Computed values

compound; symmetry; case; theory; remark; result; experimental value
BiSb3Te6; R3m; -2.4% uniaxial strain along [1-100]; PBE+D3(BJ); -; "energy relative to the unstrained structure 2.978 meV/atom; longitudinal stress in uniaxial tension (+) or compression (−) -1.226 GPa"; -
Mg₈S₇Se; P3m1; +1% [0001] uniaxial strain; PBEsol+D3(BJ); -; electron band mass 0.24 m_0; -
ScBN₂; P-62m; -; rev-vdW-DF2; -; E_f -1.0 eV/atom; -
AlFe₃O₆; R3; -; PET-OMat-S (machine-learned potential); without LO-TO splitting; highest optical phonon frequency at Γ 649 cm^-1; -
h-ScN; P63/mmc; -; LDA; -; compression modulus 183 GPa; ScN (Fm-3m): bulk modulus 221 GPa (powder, synchrotron XRD in a diamond anvil cell to 53.9 GPa)
CdSnO3; R32; on the lattice of ZnSnO3; r2SCAN; -; hole effective mass mh* harmonically averaged over directions 1.307 m_0; -
cubic cesium germanium bromide; Pm-3m; -; HSE06; -; calculated smallest direct gap 1.043 eV; -
Ga₂PSb; P-4m2; +1.5% (001) biaxial strain; PET-MAD-S 1.6 (machine-learned potential); without LO-TO splitting; highest optical phonon frequency at Γ 317 cm^-1; -
In₅AlAs₆; P3m1; -; PBE; doubtful: the gap is so narrow that the bands may be crossed or inverted; calculated smallest direct gap 0.076 eV; -
Sn₅Ge; Cm; +3.6% (010) biaxial strain; GFN1-xTB (tight binding); -; "energy relative to the unstrained structure 16.04 meV/atom; mean in-plane stress σ∥ (positive = tensile) 2.152 GPa"; -
Pb2SnSeTe2; Imm2; +0.8% biaxial strain in the (010) plane; r2SCAN; -; "maximum distance from Sn to its first-shell neighbors 3.228 Å; out-of-plane strain normal to (010) -0.093 %"; -
Ba₂Zr₇O₁₆; R-3; -; PBE; doubtful: it includes the strain energy of another functional's geometry; E_f -3.3 eV/atom; -
CdZn5Se3Te3; P3m1; -; r2SCAN+rVV10; -; electron band mass 0.12 m_0; -
TiSiC2; P3m1; -; GLLB-SC; -; electron band mass 1.05 m_0; -
MnVCS; P3m1; +1.2% biaxial strain in the (0001) plane; PBE; -; "N(E) within ~0.2 eV of EF 0.663 states/eV per atom; spin polarization near EF -8.92 %; highest spin magnetic moment among all atomic sites 2.229 μ_B"; -
Hf₃GeO₈; Pmmm; -; r2SCAN+rVV10; doubtful: it includes the strain energy of another functional's geometry; E_f -3.4 eV/atom; -